First-principles data

[GW (G0W0 from r2SCAN)] AlGaInSb3 (space group Cm, No. 8), -1.5% uniaxial strain along [001] (remark: doubtful: the k-mesh, or the interpolation on it, may be too coarse): calculated band gap = 1.1 eV
[r2SCAN-L] W2B (space group I4/mcm, No. 140): calculated band gap = 0.0 eV; vs measured: band gap = 0 eV (a metal, no gap)
[HSE06] CdCa2O3 (space group Immm, No. 71): calculated band gap = 3.6 eV
[HSEsol] SnIn3Ni12 (space group P4/mmm, No. 123): calculated band gap = 0.0 eV
[TPSSh] C6I6 (space group P21/c), -2.25% biaxial strain in the (001) plane: calculated band gap = 1.8 eV
[r2SCAN+rVV10] In2Sn2Te5 (space group P-3m1, No. 164), P-3m1 order with 29% unlike pairs: calculated band gap = 0.0 eV
[PBE0] CdAg2SiS4 (space group Pmn21, No. 31): calculated band gap = 2.9 eV; vs measured: band gap = 2.56 eV (powder, diffuse reflectance)
[r2SCAN] La2Ag3Sn6 (space group I4mm): calculated band gap = 0.0 eV